Simulation summary

With PBEsol, we obtain for WSiC2 in P3m1 a volume per atom of 11.5 Å³/atom.

With PET-OMAD-S (machine-learned potential), we obtain for Al4SbP3 in P-43m a volume per atom of 22.4 Å³/atom.

Calculations on hexagonal diamond Si in P63/mmc with spline MEAM (force field) yield a volume per atom of 20.1 Å³/atom. Experiment gives Si (Fd-3m) a volume of 20.02 Å³/atom (300 K, diffraction).

Calculations on rock-salt CaSe in Fm-3m with PBE yield a volume per atom of 26.4 Å³/atom.

Calculations on Nb2AlC MAX phase with r2SCAN yield a volume per atom of 14.6 Å³/atom.

Calculations on CdZnO2 in I41/amd with SevenNet-0 (machine-learned potential) yield a volume per atom of 12.0 Å³/atom.

Calculations on L12 Pd3Au with PBEsol yield a volume per atom of 15.2 Å³/atom.

With PBEsol, we obtain for TiWRhCu in P4mm a volume per atom of 14.1 Å³/atom.

Calculations on InAl2P3 in I-4m2 with PBEsol yield a volume per atom of 22.0 Å³/atom.

Calculations on In2AlSbAs2 in I-4m2 with r2SCAN yield a volume per atom of 28.5 Å³/atom.

With PBEsol, we obtain for Mg2La in Fd-3m a volume per atom of 27.2 Å³/atom. Experimentally, Mg2La (Fd-3m) has a volume of 28.27 Å³/atom (diffraction).

Calculations on ScAlN2 in R-3m (-0.8% biaxial strain in the (0001) plane) with SevenNet-l3i5 (machine-learned potential) yield a volume per atom of 9.9 Å³/atom.

Calculations on MgZn2S3 in P3m1 with LDA yield a volume per atom of 19.6 Å³/atom.

Calculations on GeSiC2 in R3m with PBEsol yield a volume per atom of 11.6 Å³/atom.

Calculations on BaZn2Si2 in I4/mmm with optB88-vdW yield a volume per atom of 21.3 Å³/atom.

Calculations on galena (lead sulphide) with PBEsol yield a volume per atom of 25.7 Å³/atom. Measurements on it find a volume of 25.86 Å³/atom (120 K, diffraction).